DFT results

| crystal | symmetry | case | theory | remark | result | experiment |
|---|---|---|---|---|---|---|
| ordered Rb₀.₈K₀.₂I | Immm | neutral missing I atom (site 3 of 3), 30-atom supercell | HSE06 hybrid DFT | - | mean radial displacement of the defect's first coordination shell (positive outward) -0.027 Å; largest host-atom relaxation distance 0.038 Å | - |
| Ge₇SbSSe₆Te | P1 | closely spaced impurity pair | optB88-vdW | - | theoretical ε(lowest unoccupied) − ε(highest occupied) 0.175 eV | - |
| lead hafnate (PbHfO₃) | R3̄ | - | PET-OMat-S (machine-learned potential) | - | cell volume per atom 18.0 Å^3/atom | PbHfO3 (Pbam): volume 14.12 Å³/atom (diffraction) |
| In₂MnS₂Se₂ | Cm | substitutional Cu on the Mn site, sublattice concentration 1/4 | vdW-DF2 | - | DOS within ~0.4 eV of EF 0.226 states/eV per atom; spin polarisation near the Fermi level 33.40 %; total spin magnetic moment of the cell 4.124 μ_B; maximum spin magnetic moment on a single atom 3.770 μ_B | - |
| Mg2RhAu | Fm-3m | neutral Au vacancy, 32-atom cell | r2SCAN meta-GGA | - | mean radial displacement of the defect's first coordination shell (positive outward) -0.103 Å; largest host-atom relaxation distance 0.103 Å | - |
| MgHg4Te5 | Cm | - | r2SCAN meta-GGA | - | unit-cell parameter a 15.35 Å; cell length b 4.644 Å; unit-cell parameter c 11.33 Å | - |
| (010)-oriented Sn₂VBaF₈ surface | P1̄ | slab thickness = 16.5 Å | r2SCAN+D3(BJ)-ATM | - | net magnetic moment μ 0.25 Bohr magnetons per atom | - |
| Ni₂TiSiGe | Fmm2 | - | PET-OMat-S (machine-learned potential) | - | cell volume per atom 13.5 Å^3/atom | - |
| Ga₂MgTe₄ | I4̄2m | - | r2SCAN meta-GGA | - | cell volume per atom 32.4 Å^3/atom | - |
| (010)-oriented CoFeLa₂CGe₂ surface | Cm | slab thickness = 10.1 Å | r2SCAN meta-GGA | doubtful: it includes the strain energy of another functional's geometry | surface energy σ 1.69 J/m^2 | - |
| AlCu₄Hf | F4̄3m | - | DFT (PBEsol) | - | DOS within ~0.4 eV of EF 0.439 states/eV per atom | - |
| Pt5PdGe2Si | Amm2 | (010) surface, 11.4 Å film | r2SCAN+D3(BJ) | - | DOS within ~0.2 eV of EF 0.326 states/eV per atom | - |
| (100)-oriented AgAuCa₆ surface | I4/mmm | slab thickness = 10.4 Å | r2SCAN meta-GGA | - | DOS within ~0.2 eV of EF 0.868 states/eV per atom | - |
| Ti2WCu4Al | P21/m | (010) surface, 8.4 Å film | HSE06 hybrid DFT | doubtful: it includes the strain energy of another functional's geometry | surface energy σ 1.99 J/m^2 | - |
| Sn₃GeS₆SeTe | Cm | - | DFT (PBEsol) | - | density 4.861 g cm⁻³; average nearest-neighbour interatomic distance 2.534 Å; unit-cell parameter a 12.57 Å; cell length b 7.616 Å; unit-cell parameter c 7.189 Å; conventional-cell β 124.8 ° | - |
| aluminium sulfide (Al₂S₃) | C2/m | - | HSE06 hybrid DFT | - | cell volume per atom 18.8 Å^3/atom | - |